According to DFT-PBEsol, double perovskite Ba$_2$HoSbO$_6$ ((001) biaxial strain, ε = -1.5%) (remark: not the ground state) has a mean atomic volume of 14.5 Å³/atom.
According to r²SCAN+SOC, LaRu2Zn2C [P4/mmm] has a mean atomic volume of 15.8 Å³/atom.
At the DFT-PBEsol level, Ga$_2$Al$_5$As$_2$Sb$_5$ [R3m, No. 160] shows a mean atomic volume of 27.1 Å³/atom.
According to DFT-PBEsol, scandium dioxide (ScO$_2$) [C2/m, No. 12] (under uniaxial strain of +1.5% in the [100] direction) has a mean atomic volume of 10.4 Å³/atom.
At the rev-vdW-DF2 level, copper nitride (Cu$_3$N) [Pm-3m, No. 221] shows a mean atomic volume of 14.1 Å³/atom. When it is measured, the volume is 13.87 Å³/atom (diffraction).
According to PET-OMAD-S (machine-learned potential), ordered BaS$_{0.5}$Se$_{0.5}$ [R-3m, No. 166] has a mean atomic volume of 33.6 Å³/atom.
At the optB88-vdW level, CsRb$_2$TaPo$_4$ [I-42m, No. 121] shows a mean atomic volume of 46.5 Å³/atom.
According to SevenNet-l3i5 (machine-learned potential), TiMoN [Imma, No. 74] (remark: doubtful: it relaxed to a cell whose proportions differ from the given one's by over 8%) has a mean atomic volume of 12.1 Å³/atom.
At the r²SCAN+SOC level, In$_3$GaP$_3$Sb [R3m, No. 160] shows a mean atomic volume of 26.5 Å³/atom.
According to WC, Ga$_3$AlP$_3$N [Pmm2, No. 25] has a mean atomic volume of 17.7 Å³/atom.
At the DFT-PBEsol level, KInCl$_3$ [R3, No. 146] shows a mean atomic volume of 30.8 Å³/atom.
At the BLYP level, SrIr$_2$Ge$_2$ [I4/mmm, No. 139] shows a mean atomic volume of 20.9 Å³/atom.
At the DFT-PBEsol level, LaPdP [P-6m2, No. 187] shows a mean atomic volume of 20.4 Å³/atom.
At the HISS level, lithium (Li) [Im-3m, No. 229] (under uniaxial strain of -1.2% in the [001] direction) shows a mean atomic volume of 21.4 Å³/atom. As measured, unstrained Li (Im-3m) has a volume of 21.63 Å³/atom (293 K, diffraction).
According to MACE-MPA-0 (machine-learned potential), PbZn3Se4 [P-43m] has a mean atomic volume of 27.6 Å³/atom.
At the hybrid DFT (HSE06) level, iron palladium (FePd) [I4$_1$/amd, No. 141] ((001) biaxial strain, ε = -0.5%) shows a mean atomic volume of 14.1 Å³/atom.
According to DFT (LDA), ZrGaIn₂ [I4/mmm] has a mean atomic volume of 19.4 Å³/atom.
At the MACE-MPA-0 (machine-learned potential) level, Pb$_3$Si$_2$Ge [Cm, No. 8] shows a mean atomic volume of 30.8 Å³/atom.
According to SOGGA, ScTiZr$_6$Cu$_4$ [I4mm, No. 107] has a mean atomic volume of 18.1 Å³/atom.
According to DFT-PBEsol, half-Heusler ZrCoBi (under uniaxial strain of +2% in the [110] direction) has a mean atomic volume of 19.5 Å³/atom.
At the hybrid DFT (HSE06) level, In$_3$BN$_2$P$_2$ [P-4m2, No. 115] ((001) biaxial strain, ε = -0.75%) shows a mean atomic volume of 16.5 Å³/atom.
At the hybrid DFT (HSE06) level, MoPd$_4$ [I4/m, No. 87] ((001) biaxial strain, ε = +1%) shows a mean atomic volume of 14.8 Å³/atom.
According to DFT-PBEsol, Cs$_2$Y$_2$MgZnSe$_6$ [Amm2, No. 38] has a mean atomic volume of 29.9 Å³/atom.
At the r²SCAN+SOC level, LaPd$_4$Pt [Cmmm, No. 65] shows a mean atomic volume of 18.4 Å³/atom.